DFT results

- Zn₂CuRh (space group I4/mmm, tetragonal): r²SCAN atomic volume 12.9 Å³/atom
- SnMn₃Li₄O₈ (space group C2/m, monoclinic): r²SCAN+U atomic volume 9.8 Å³/atom
- BaIrPdIn2 (space group P4/nmm): r²SCAN atomic volume 24.1 Å³/atom
- NiSO₄ (space group Pmn2₁, orthorhombic): r²SCAN+U atomic volume 10.5 Å³/atom; vs measured: NiSO4 (Cmcm): volume 10.68 Å³/atom (diffraction)